Crystal & Space group & lab value & Theory & Result \\
\hline
triclinic C4P2F12 & P-1, triclinic & - & r2SCAN+rVV10 & formation energy from the elements -1.54 eV/atom \\
tetragonal Ba3SiO5 & I4/mcm, tetragonal & - & r²SCAN & incompressibility 83 GPa \\
cubic Mg2Si & Fm-3m, cubic & smallest direct gap 2.17 eV (roughly, at 77 K, by reflectivity), density 1.99 g/cm³ (antifluorite) & r2SCAN0 & theoretical smallest direct band-gap energy Eg,dir 3.49 eV; density ρ 2.01 g/cm3; E_hull (compound itself excluded from the hull) -92 meV per atom \\
orthorhombic InPd4Si & Pmc21, orthorhombic & - & r²SCAN & average volume per atom 15.6 Å^3/atom \\